Crystal & Symmetry & Case & expt. & Theory & Remark & Result \\
\hline
B$_4$NbTi$_2$ & #71 & - & - & MS0 & - & enthalpy of formation -0.86 eV atom⁻¹ \\
wurtzite InN & - & +1.5% biaxial strain in the (0001) plane & InN (F-43m): highest zone-centre phonon = 457 cm⁻¹ (film, Raman scattering) & PBEsol & without LO-TO splitting & highest-frequency Γ mode without LO–TO splitting 546 cm^-1 \\